compound & symmetry & measured & functional & shear modulus [GPa] & Young's modulus [GPa] \\
\hline
Au2 In1 Th2 & P4/mbm & - & r²SCAN & 30 & 82 \\
Ba4CoNbO8 & Cmmm & - & r²SCAN & 48 & 124 \\
K1 O8 P2 Ta1 & C2/m & - & r²SCAN+rVV10 & 29 & 69 \\
Mg1 Rh1 Ti1 & P4/nmm & - & r²SCAN+rVV10 & 70 & 171 \\
Fe1 Sc6 Te2 & P-62m & - & r²SCAN & 42 & 106 \\
Sc3MgRu2 & P4/mmm & - & GGA-PBEsol & 44 & 112 \\
B4 Dy1 Mo1 & Pbam & - & r²SCAN+rVV10 & 205 & 473 \\
Ho3GeSi4 & P-62c & - & GGA-PBEsol & 70 & 169 \\
Ag24 Cu1 O32 Sb7 & P1 & - & r²SCAN & 20 & 57 \\
TiNbB2 & Amm2 & - & r²SCAN+rVV10 & 201 & 475 \\
Ba3 Pd2 Sn2 & Pbcm & - & r²SCAN & 21 & 53 \\
L12 ScAl3 & Pm-3m & shear modulus 68 GPa, Young's modulus 166 GPa (295 K) & r²SCAN+rVV10 & 82 & 191 \\
Al2 Mg1 Se4 & I-4 & - & r²SCAN+rVV10 & 21 & 55 \\
F6 Mn2 Zn1 & P4$_{2}$/mnm & - & r²SCAN+U & 32 & 86 \\
C1 Ta3 & C2/m & - & r²SCAN & 104 & 273 \\
rock-salt YSe & - & - & r²SCAN+rVV10 & 37 & 98 \\
Nb4 W3 & R-3m & - & r²SCAN & 57 & 159 \\
Hf1 N4 Y1 Zr2 & Cmmm & - & r²SCAN & 164 & 401 \\
Nb3 Tc1 & Fm-3m & - & r²SCAN & 65 & 176 \\
Hf1 N4 Sc3 & Cmmm & - & r²SCAN & 181 & 430 \\
Co2 Sn2 Th1 & P4/nmm & - & r²SCAN & 39 & 103 \\
Al1 Pd8 & I4/mmm & - & r²SCAN & 48 & 133 \\
Y2Fe2Ni15 & R-3m & - & r²SCAN & 87 & 223 \\
Al1 C1 Y1 & Cmcm & - & r²SCAN+D4 & 77 & 187 \\
NiGeO2 & P21 & - & r²SCAN+U & 26 & 68 \\
Ga2 N4 Sn1 Zn1 & I-42m & - & r²SCAN & 88 & 226 \\
O48 Sc11 W12 Zn1 & P1 & - & r²SCAN+U & 97 & 251 \\
As1 Te5 Zr4 & Cm & - & r²SCAN+rVV10 & 38 & 92 \\
BaW2O6 & C2/m & - & r²SCAN & 43 & 114 \\
As1 C2 Ti3 & P6$_{3}$/mmc & - & r²SCAN & 99 & 256 \\
double perovskite La$_{2}$NiPtO$_{6}$ & - & - & r²SCAN & 61 & 162 \\
AuSn7Ge16O48 & C2 & - & r²SCAN & 50 & 123 \\